Simulation summary

When Ta3Mn2Fe [P4/mmm] is calculated with DFT-PBEsol, the ΔE_f is -0.24 eV/atom.
When GeSn6C [P3m1] is calculated with HSE03, the calculated E_gap is 0.00 eV.
When ZrRhAl2 [P4/mmm] is calculated with PET-MAD-S 1.6 (machine-learned potential), the lowest q = 0 optical phonon frequency ν_opt (minus sign if imaginary) is 131.9 1/cm.
We ran DFT-PBEsol on RbNaCdSe2 [I-4m2] (remark: doubtful) and found that its ε_s is 13.3.
We ran PET-OMat-S (machine-learned potential) on LaIrGe [I4_1md] and found that its ΔE_f is -0.83 eV/atom.
We ran MACE-MPA-0 (machine-learned potential) on Ag5In [P-62m] and found that its G_H is 22.34 GPa, its Young's modulus (Voigt–Reuss–Hill average) is 60.58 GPa, its c11 is 100.8 GPa, its c12 is 62.55 GPa, its c13 is 47.60 GPa and its c33 is 114.0 GPa.
When HfCoGe2 [P4/nmm] is calculated with PET-OMat-S (machine-learned potential), the c44 is 94.53 GPa, the Poisson's ratio (Voigt–Reuss–Hill average) is 0.256, the polycrystalline P-wave velocity is 4.833 km s⁻¹, the S-wave velocity of the polycrystalline material is 2.768 km s⁻¹ and the θ_D^el is 364.1 K.
We ran r2SCAN+D3(BJ) on PtS2Cl6 [P-1] (at p = 8 GPa) and found that its longest Pt–X distance (X = first-shell neighbor) is 2.282 Å and its dilatation ΔV/V is -21.09 %.
We ran DFT-PBEsol on Ga4AlP2As3 [R3m] (+1.5% biaxial strain in the (0001) plane) and found that its strain energy per atom is 5.109 meV/atom and its ⟨σ_∥⟩ (tension positive) is 2.458 GPa.
We ran DFT-HSE06 on PdAuZn [I4mm] (biaxial ε_∥ = +0.75%, (001) plane) and found that its lowest q = 0 optical phonon frequency ν_opt (minus sign if imaginary) is 100.9 1/cm.
When InAl3Ga3P4Sb3 [Cm] (biaxial ε_∥ = -1.5%, (001) plane) is calculated with DFT-HSE06, the cell volume per atom is 24.0 Å3/atom.
When Rh3Ge2 [P-3m1] is calculated with DFT-PBEsol, the bulk modulus K is 201 GPa.
When LiCuAl2Se4 [I-4] is calculated with PET-MAD-S 1.6 (machine-learned potential), the c44 is 33.86 GPa, the Poisson's ratio (Voigt–Reuss–Hill average) is 0.293, the polycrystalline P-wave velocity is 4.533 km s⁻¹, the S-wave velocity of the polycrystalline material is 2.452 km s⁻¹ and the θ_D^el is 289.4 K.
We ran PET-OMat-S (machine-learned potential) on InAl2N3 [P3m1] (biaxial ε_∥ = +1.5%, (10-10) plane) and found that its cell volume per atom is 12.6 Å3/atom.
When molybdenum phosphide [Cmcm] (same cell size and shape as CrP) is calculated with SevenNet-l3i5 (machine-learned potential) (remark: without LO-TO splitting), the ω_max(Γ) is 528 1/cm. When unstrained MoP (P-6m2) is measured, the highest zone-centre phonon is 409 cm⁻¹ (single crystal, Raman at room temperature).
When B5PAsSb3 [R3m] (biaxial ε_∥ = -1.5%, (10-10) plane) is calculated with DFT-PBEsol, the lowest q = 0 optical phonon frequency ν_opt (minus sign if imaginary) is 69.46 1/cm.
When BaVBiO6 [P312] is calculated with DFT-HSE06, the calculated E_gap is 2.18 eV.
When BiAsTe3 [P2_1/m] is calculated with BLYP+D3, the ΔE_f is -0.05 eV/atom.
When tantalum(IV) sulfide [R-3m] is calculated with rVV10 (remark: without LO-TO splitting), the ω_max(Γ) is 361 1/cm. As measured, TaS2 (2H, P63/mmc) has a highest zone-centre phonon of 404 cm⁻¹ (single crystal, 300 K, Raman spectroscopy).
We ran DFT-HSE06 on Hf2Ir [I4/mcm] (remark: without LO-TO splitting) and found that its ω_max(Γ) is 196 1/cm.
We ran DFT-PBEsol on WPt5 [P-62m] and found that its cell volume per atom is 15.0 Å3/atom.
We ran PET-OMAD-S (machine-learned potential) on Sn3Si7 [I-4m2] (at 0.5 GPa) (remark: without LO-TO splitting) and found that its ω_max(Γ) is 470 1/cm.
When fluorite-type PtAl2 [Fm-3m] is calculated with PET-OMAD-S (machine-learned potential), the G_H is 45.35 GPa, the Young's modulus (Voigt–Reuss–Hill average) is 122.2 GPa, the c11 is 181.5 GPa, the c12 is 108.9 GPa, the c44 is 52.63 GPa and the maximum phonon frequency at Γ (simulation cell) is 331.4 1/cm.
When beryllium selenide [P4_2/mnm] is calculated with PET-OMAD-S (machine-learned potential) (remark: without LO-TO splitting), the ω_max(Γ) is 573 1/cm. As measured, BeSe (F-43m) has a highest zone-centre phonon of 501 cm⁻¹ (film, Raman scattering).
When Li2YRhO4 [P2/m] (same cell size and shape as Li2ScRhO4) is calculated with optB88-vdW, the calculated min. direct gap is 1.275 eV.
When Rb4Ta3NbO12 [Im-3m] is calculated with DFT-PBEsol, the cell volume per atom is 13.0 Å3/atom.
We ran SevenNet-0 (machine-learned potential) on V2Ni3Pd [Pmm2] and found that its θ_D^el is 359.8 K.
We ran MACE-MPA-0 (machine-learned potential) on CdLa2PbO6 [R3] (remark: without LO-TO splitting) and found that its ω_max(Γ) is 529 1/cm.
We ran DFT-PBEsol on NiLi7 [Fm-3m] and found that its average DOS within approximately ±0.2 eV of the Fermi level is 0.435 states/eV per atom, its G_H is 9.16 GPa, its Young's modulus (Voigt–Reuss–Hill average) is 24.19 GPa, its c11 is 27.54 GPa, its c12 is 19.79 GPa and its c44 is 16.10 GPa.
When RbAgHfF6 [P312] (on the lattice of KAgHfF6) is calculated with DFT-r2SCAN, the lowest q = 0 optical phonon frequency ν_opt (minus sign if imaginary) is -43.47 1/cm, the mean electronic dielectric constant ε_∞ is 2.108, the polarization-averaged long-wavelength refractive index is 1.452 and the birefringence (n_e − n_o) is -0.060.
When CaGaSi [Imma] is calculated with DFT-r2SCAN, the ΔE_f is -0.36 eV/atom.
When Zr2NiZn [P4/mmm] is calculated with SevenNet-0 (machine-learned potential), the G_H is 18.65 GPa, the Young's modulus (Voigt–Reuss–Hill average) is 53.40 GPa, the c11 is 140.4 GPa, the c12 is 130.2 GPa, the c13 is 123.5 GPa and the c33 is 141.3 GPa.